First-principles data

TaNbCo [Fmmm] was studied in DFT-PBEsol, where its average volume per atom equals 15.1 Å^3/atom. Within DFT-r2SCAN, Y5Au2Si2 [Cmce] is found to have a calculated bandgap of 0.00 eV. Within strained cells' stresses (r²SCAN), stannite Cu2HgGeS4 [I-42m] is found to have a longitudinal elastic constant cl (input to AMSET) of 115 GPa. CoIr2 [Immm] was studied in DFT-r2SCAN (remark: the magnetic order is undecided), where its magnetization M equals 0.54 μB/atom. Within DFT-PBEsol, L12 trinickel silicide is found to have a ρph(300 K) along the most conductive axis of 35.72 μΩ-cm, a resistivity anisotropy ρ_max/ρ_min of 1.00, a phonon contribution to the electrical resistivity at 77 K (Ziman formula) of 4.91 μΩ-cm, a relative temperature coefficient of the electron-phonon resistivity, d(ln ρ)/dT, at 300 K of 0.377 % per K, a Drude relaxation time at 300 K of 41.3 fs and a PBEsol plasma energy of 1.82 eV. Within DFT-r2SCAN, TiCrC2 [P6_3/mmc] is found to have a luminous transmittance in daylight (10 nm film) of 20 %, a negative of the ratio of the real to the imaginary part of the permittivity at 633 nm of 0.00, an optical reflectivity at a wavelength of 633 nm of 59 % and an absolute reflectance anisotropy between polarizations at 633 nm of 6 points. CuHg3Se4 [I-42m] (gap: HSE06, wavelength: 193, period: 100, width: 30, height: 150) was studied in Meep, on PBEsol, where its wire-grid polarisation extinction ratio for 193 nm light equals 28.4 dB and its wire-grid transmission for the passed polarisation at 193 nm equals 27 %. Within DFT-r2SCAN, Y3Ni4Ga4 [Immm] is found to have a calculated density of 6.93 g/cm3, a ΔE vs. competing phases of 76 meV atom⁻¹, a cohesive energy (E_coh) of 4.41 eV/atom and a N(EF) of 0.74 per eV per atom. Within Boltzmann equation in r²SCAN+U, MnVO4 [Imma] (remark: without scattering by spins) is found to have a ratio of κph along the most conductive direction to that along the least conductive (300 K, Boltzmann equation, r²SCAN+U) of 3.97, a lattice thermal conductivity along the least conductive direction at 300 K (BTE, r2SCAN+U) of 4.55 W/mK and an average κ_lat (r2SCAN+U, 300 K) of 12.32 W/mK. Within DFT-r2SCAN, hardystonite (Ca2ZnSi2O7) is found to have an average volume per atom of 12.7 Å^3/atom. In the lab, it shows a volume of 12.80 Å³/atom (diffraction). Within Boltzmann equation in r²SCAN, ZnSb2O6 [P42/mnm] is found to have a relative coherence contribution to the lattice thermal conductivity at 300 K (BTE, r2SCAN) of 1.89 %, a ratio of κL in the most conductive direction to that in the least conductive at 300 K (Boltzmann transport, r²SCAN) of 1.06, a lowest directional κL at 300 K (r2SCAN) of 18.9 W/mK, a mean fractional phonon linewidth at T = 300 K from r²SCAN Boltzmann transport calculations of 1.05 % and an orientation-averaged phonon thermal conductivity at 300 K from r²SCAN Boltzmann transport calculations of 19.24 W/mK. Within DFT-HSE06, HgInAsSe [R3m] is found to have a calculated bandgap of 0.20 eV. Within r²SCAN+U, NaNiIO6 [P312] is found to have an average volume per atom of 12.2 Å^3/atom. Y2HfO5 [Pnma] was studied in DFT-r2SCAN, where its ΔHf equals -3.84 eV/atom. Sc2SbSe [Pmmn] was studied in DFT-r2SCAN, where its average volume per atom equals 23.4 Å^3/atom. Sr3WN3 [P6_3/m] was studied in DFT-r2SCAN, where its ΔHf equals -0.97 eV/atom. Within DFT-r2SCAN, LaNi4Rh [Cmmm] is found to have a spectral bandwidth of optical hyperbolicity of 0.00 eV, a CIELAB chroma of 3, a L* value of 82, a redness (a*) of 1, a b* value of 3 and a minimum plasma frequency over polarization directions of 3.57 eV. Nb3Au2 [I4/mmm] was studied in DFT-r2SCAN, where its ΔHf equals -0.19 eV/atom. Within r²SCAN+rVV10, the (001) facet of Ba6BiP3 [P2_1/m] (remark: may be polar) is found to have a surface formation energy of 0.61 J/m². normal spinel cobalt gallate was studied in DFT-r2SCAN, where its ΔHf equals -1.84 eV/atom. Within DFT-r2SCAN, the (310) facet of Fe3Co [P4/mmm] is found to have a surface formation energy of 2.78 J/m². Within r²SCAN+U, Fe32O35 [P1] is found to have a calculated density of 5.55 g/cm3 and a ΔE vs. competing phases of 47 meV atom⁻¹. Within r²SCAN+rVV10, the (001) facet of SbTeSe3 [P2_1/m] (remark: perhaps lowered by a distortion) is found to have a surface formation energy of 0.17 J/m². IrPt4 [R-3m] was studied in DFT-r2SCAN, where its average volume per atom equals 15.2 Å^3/atom. The (001) surface of MoTe2 [P21/m] was studied in r²SCAN+rVV10, where its surface formation energy equals 0.18 J/m². Within DFT-r2SCAN, La2ZnMnO6 [R-3] is found to have a calculated density of 6.96 g/cm3, a ΔE vs. competing phases of -46 meV atom⁻¹ and a cohesive energy (E_coh) of 5.86 eV/atom. Within DFT-r2SCAN, the (001) facet of Hf4GaSi [P4/mcc] is found to have a surface formation energy of 2.20 J/m². Within ensemble Monte Carlo (on r²SCAN's valleys corrected by HSE06), Ag2CdGeSe3S [Cm] (remark: with imaginary phonons left out) is found to have an electron velocity roll-off from the peak field Ep to 2E_p of 29 %, a peak drift velocity vp of electrons of 1.644 10⁷ cm/s, a field strength at which the electron drift velocity rises to 90% of its maximum of 13 kV/cm, a Monte Carlo electron mobility along the field of 1400 cm²/(V s), an electric field at peak electron drift velocity of 18 kV/cm and an average energy per electron in an electric field of 100 kV/cm of 0.705 eV. Within DFT-r2SCAN, tetragonal iron(II) sulfide (no spin) is found to have a calculated density of 4.39 g/cm3, a cohesive energy (E_coh) of 4.10 eV/atom and a N(EF) of 0.408 per eV per atom. In experiments on FeS (NiAs type, P63/mmc), the cohesive energy is 4.14 eV per atom. In experiments on FeS (mackinawite, P4/nmm), the density is 4.3 g/cm³ (natural mineral, minor Ni, calculated from X-ray cell). Within r²SCAN+U, LiHgVO4 [P-421m] is found to have a calculated smallest direct gap of 3.07 eV and a calculated band gap with SOC of 2.85 eV. Y4Ti3SnO14 [R-3m] was studied in r²SCAN, harmonic, where its lowest zone-center optical phonon frequency from r2SCAN (imaginary modes shown as negative) equals -62 1/cm, its highest optical phonon frequency at the Gamma point calculated with r2SCAN without LO/TO splitting equals 784 1/cm, its lowest phonon frequency at cell-doubling wave vectors from r2SCAN (negative values denote imaginary modes) equals -61 1/cm, its softest unstable phonon frequency calculated with the r2SCAN functional (negative, or 0 if there is none) equals -62 1/cm and its maximum phonon energy ħω_max (r²SCAN) equals 810 1/cm. The (31-1) facet of Nb2Cr2C3 [C2/m] (no spin) was studied in DFT-PBEsol, where its surface formation energy equals 2.17 J/m².